Simulation summary

DFT-PBE run on arsenic trisulfide, neutral vacant S site (VS) (site 1 of 2) in a sheet, 30-atom cell finished: IP = 5.21 eV
HSE06@PBE run on rhombohedral BiSbSeTe2 in No. 160, 2D slab, 3 layers (remark: doubtful) finished: IP = 4.82 eV
PBE0@PBE run on (110) tetragonal ordered NaBr0.5Cl0.5 surface in No. 123, 8.7 Å film finished: IP = 7.88 eV
HSE06@PBE run on Al4TeSeS2, sheet (remark: doubtful) finished: IP = 5.84 eV
r2SCAN+D4 run on Tl2O in R-3m, sheet, 1 layer finished: IP = 5.02 eV
PBE+D3(BJ) run on CdI2-type hafnium disulfide, 2D slab, 4 layers finished: IP = 6.30 eV
HSE06@PBE run on zinc-blende ZnS in F-43m, (110) surface, 7.6 Å film finished: IP = 6.88 eV; vs observed: ionisation energy 7.5 eV ((110) face, photoemission)
PW91 run on Cl2Cu2P2W, substitutional Ta on the W site (TaW) in a sheet, 1 in 4 (remark: doubtful) finished: IP = 4.52 eV
DFT (LDA) run on rhombohedral Bi2MnTe4 in No. 166, 2D slab, 2 layers finished: IP = 4.68 eV
DFT-PBEsol run on Bi2Sb2TeSe5, sheet finished: IP = 5.61 eV
rev-vdW-DF2 run on monoclinic GeAs in C2/m, sheet, 1 layer finished: IP = 5.35 eV
PBE0@PBE run on (010) monoclinic MgO3Sn2 surface in No. 11, 6.0 Å film finished: IP = 5.58 eV
PBE0@PBE run on (11-20) CuPt-ordered GaP0.5As0.5 surface in No. 160, 6.0 Å film finished: IP = 5.93 eV
DFT-PBEsol run on HSi3, 2D slab finished: IP = 4.58 eV
DFT (LDA) run on (001) rocksalt rubidium chloride surface, 13.1 Å film finished: IP = 6.22 eV
DFT-PBEsol run on nickel dioxide, 2D slab, under -1.5% of biaxial strain in its plane finished: IP = 8.20 eV